{"compound": "PbMn4O8", "space_group": "#12", "method": "r2SCAN+U", "V/N [A^3/atom]": 11}
{"compound": "ScAg2", "space_group": "I4/mmm", "method": "DFT-r2SCAN", "V/N [A^3/atom]": 19}
{"compound": "Sn4SbTe3", "space_group": "I4/mmm", "method": "optB86b-vdW", "V/N [A^3/atom]": 31}
{"compound": "TiSn4O10", "space_group": "P-1", "method": "DFT-HSE06", "V/N [A^3/atom]": 12}
{"compound": "Rb2S", "space_group": "#62", "method": "rev-vdW-DF2", "V/N [A^3/atom]": 34, "experimental value": "Rb2S (Fm-3m): volume = 37.31 Å³/atom (diffraction)"}
{"compound": "ScAgAl2", "space_group": "#123", "method": "DFT-r2SCAN", "V/N [A^3/atom]": 18}
{"compound": "Ba2EuNbO6", "space_group": "C2/m", "method": "DFT-r2SCAN", "V/N [A^3/atom]": 15}
{"compound": "Ga2SiTe", "space_group": "I-42d", "method": "HSEsol", "V/N [A^3/atom]": 25}
{"compound": "Sc3AsSe2", "space_group": "#164", "method": "DFT-r2SCAN", "V/N [A^3/atom]": 20}
{"compound": "BaBiZnF7", "space_group": "#14", "method": "r2SCAN+rVV10", "V/N [A^3/atom]": 14}
{"compound": "orthorhombic CrVO4", "method": "r2SCAN+U", "V/N [A^3/atom]": 12, "experimental value": "volume = 11.38 Å³/atom (diffraction)"}
{"compound": "LiPd6Te", "space_group": "#225", "method": "DFT-r2SCAN", "V/N [A^3/atom]": 16}
{"compound": "MgGeN2", "space_group": "#122", "method": "DFT-r2SCAN", "V/N [A^3/atom]": 12}
{"compound": "antifluorite Mg2Si", "method": "r2SCAN+rVV10", "V/N [A^3/atom]": 21, "experimental value": "volume = 21.34 Å³/atom (diffraction)"}
{"compound": "Sc3HgN", "space_group": "#221", "method": "DFT-r2SCAN", "V/N [A^3/atom]": 17}
{"compound": "HgCd4O5", "space_group": "I4/m", "method": "r2SCAN+rVV10", "V/N [A^3/atom]": 13}
{"compound": "BaLa3Se4", "space_group": "#166", "method": "r2SCAN+rVV10", "V/N [A^3/atom]": 30}
{"compound": "Ti5Te4", "space_group": "I4/m", "system": "no spin", "method": "r2SCAN+rVV10", "V/N [A^3/atom]": 21, "experimental value": "Ti5Te4 (I4/m): volume = 21.65 Å³/atom (diffraction)"}
{"compound": "ScRhH3", "space_group": "#63", "method": "DFT-r2SCAN", "V/N [A^3/atom]": 9}
{"compound": "In3Te", "space_group": "#74", "method": "r2SCAN+rVV10", "V/N [A^3/atom]": 28}
{"compound": "Sc5Re2C7", "space_group": "#65", "method": "DFT-r2SCAN", "V/N [A^3/atom]": 12}
{"compound": "AgBiW2O8", "space_group": "#12", "method": "r2SCANh", "V/N [A^3/atom]": 13}
{"compound": "K2SnSe3", "space_group": "#2", "method": "DFT-r2SCAN", "V/N [A^3/atom]": 34}
{"compound": "MgIr3", "space_group": "#194", "method": "DFT-r2SCAN", "V/N [A^3/atom]": 14}
{"compound": "Hf4C3O", "space_group": "R-3m", "method": "DFT-r2SCAN", "V/N [A^3/atom]": 12}
{"compound": "Lu2TeO6", "space_group": "#136", "method": "DFT-HSE06", "V/N [A^3/atom]": 13}
{"compound": "HfSnO4", "space_group": "Cmmm", "method": "PBE0", "V/N [A^3/atom]": 12}
{"compound": "quartz-type AlAsO4", "method": "DFT-r2SCAN", "V/N [A^3/atom]": 14, "experimental value": "volume = 13.66 Å³/atom (diffraction)"}
{"compound": "Rb2CuTaTe4", "space_group": "Fddd", "method": "DFT-r2SCAN", "V/N [A^3/atom]": 38}
{"compound": "La2Zr3Si4", "space_group": "#14", "method": "DFT-r2SCAN", "V/N [A^3/atom]": 22}
{"compound": "Gd2SnSe5", "space_group": "#55", "method": "r2SCAN+rVV10", "V/N [A^3/atom]": 24}
{"compound": "BiInTe", "space_group": "#11", "method": "DFT-HSE06", "V/N [A^3/atom]": 36}